compound; symmetry; system; observed; method; remark; result
cubic ordered YSe0.75S0.25; Pm-3m; -; -; r2SCAN meta-GGA; doubtful: the k-mesh, or the interpolation on it, may be too coarse; density of states within about 0.2 eV of the Fermi level 0.448 states/eV per atom
GeSiC; P3m1; at 3 GPa; -; HSE06 hybrid DFT; -; volume 14 Å³ per atom
tetragonal W2Nb2Si7Ge; I4mm; -; -; r²SCAN+SOC; -; energy of formation -0.3 eV per atom
SiGe4C; I-4m2; at 3 GPa; -; HISS; doubtful; computed band gap 0.4 eV
zinc-blende AlAs; F-43m; -1.5% uniaxial strain along [110]; unstrained AlAs (F-43m): volume = 22.67 Å³/atom (diffraction); GFN1-xTB (tight binding); -; volume 22 Å³ per atom
tetragonal Cu2AlGaS4; I-4; -; -; DFT (PBEsol); without LO-TO splitting; top optical phonon 431 cm⁻¹
orthorhombic lithium oxide; Pnma; [010] axis strained uniaxially by -1%; unstrained Li2O (Fm-3m): volume = 8.19 Å³/atom (diffraction); AM05; -; volume 8 Å³ per atom
1T-vanadium diselenide; P-3m1; -; -; PBEsol+DMFT; -; computed band gap 0.0 eV
rhombohedral MgSc2C; R-3m; -; -; vdW-DF; -; energy of formation -0.5 eV per atom
tetragonal cadmium tin arsenide; P-4m2; -; CdSnAs2 (I-42d): formation enthalpy = -60.7 kJ/mol, or -0.157 eV/atom; r²SCAN+D3(BJ); doubtful: it includes the strain energy of another functional's geometry; energy of formation -0.2 eV per atom
B2 AlCo; -; -; -; AM05; doubtful; density of states within about 0.4 eV of the Fermi level 0.489 states/eV per atom
orthorhombic Ga4Al2N3P3; C222; -; -; MACE-MPA-0 (machine-learned potential); without LO-TO splitting; top optical phonon 481 cm⁻¹
monoclinic FeIrRh3; Cm; -; -; PET-OMat-S (machine-learned potential); not the ground state; volume 13 Å³ per atom
monoclinic LuScTi2O7; C2; -; -; DFT (PBEsol); doubtful; hole mass (harmonic mean over directions) 1.747 m_e
cubic titanium aluminide; Fd-3m; -; -; r2SCAN meta-GGA; -; "density of states within about 0.2 eV of the Fermi level 0.898 states/eV per atom; mean Fermi velocity 3.327 10⁵ m/s; spin polarisation near the Fermi level -25.67 %; largest spin moment on one atom 1.093 μB"
orthorhombic ordered PtSe0.5S0.5; Fmmm; [100] axis strained uniaxially by -1.5%; -; DFT (PBEsol); -; volume 20 Å³ per atom
tetragonal RuPt; P4/mmm; under +4.5% shear between [100] and [001]; -; PET-OMAD-S (machine-learned potential); -; lowest optical phonon at the zone centre (negative if imaginary) 145.8 cm⁻¹
trigonal Ga2Al2AsSb3; P3m1; +2% equibiaxial strain in (11-20), other strain components zero; -; DFT (PBEsol); without LO-TO splitting; top optical phonon 310 cm⁻¹
scheelite-type lanthanum arsenate; -; -; -; rMS-RPBEl; -; volume 14 Å³ per atom
gamma-cesium lead triiodide; Pnma; (001) biaxial strain, ε = +1%; -; DD-RSH-CAM; -; computed smallest direct gap 3.877 eV
orthorhombic ZrTa2TiB4; Pmm2; -; -; r2SCAN meta-GGA; -; "electron-phonon coupling constant λ 0.322; electrons' mean free path at 300 K 8.836 nm"
SrBaAl2; Amm2; -; -; DFT (PBEsol); without LO-TO splitting; top optical phonon 315 cm⁻¹
tetragonal NaInSi; P4/nmm; keeping the NaAlSi lattice; -; DFT (PBEsol); -; computed band gap 0.0 eV
trigonal Ta3V2CN4; P3m1; -; -; SCAN; doubtful: it includes the strain energy of another functional's geometry; energy of formation -1.1 eV per atom
tetragonal Mg2Pt5Cu; I4/mmm; -; -; r²SCAN+SOC; -; volume 15 Å³ per atom
tetragonal Hf2ZrCN2; I4/mmm; -; -; DFT (PBEsol); -; volume 12 Å³ per atom
tetragonal AuBiW2O8; I-4; -; -; MACE-MPA-0 (machine-learned potential); without LO-TO splitting; top optical phonon 830 cm⁻¹
tetragonal MgY2Rh; P4/mmm; -; -; r2SCAN meta-GGA; -; computed band gap 0.0 eV
C15 TaCr2; -; (111) biaxial strain, ε = +1.5%; unstrained TaCr2 (P63/mmc): volume = 14.11 Å³/atom (diffraction); PET-OMat-S (machine-learned potential); -; volume 14 Å³ per atom
VFeF6; R-3; +1% biaxial strain in the (0001) plane; -; DFT (PBEsol); -; volume 14 Å³ per atom
hexagonal V4InSiC2; P-6m2; -; -; HSE06 hybrid DFT; -; volume 12 Å³ per atom
orthorhombic Mg5TiSn2; C222; -; -; r2SCAN meta-GGA; without LO-TO splitting; top optical phonon 268 cm⁻¹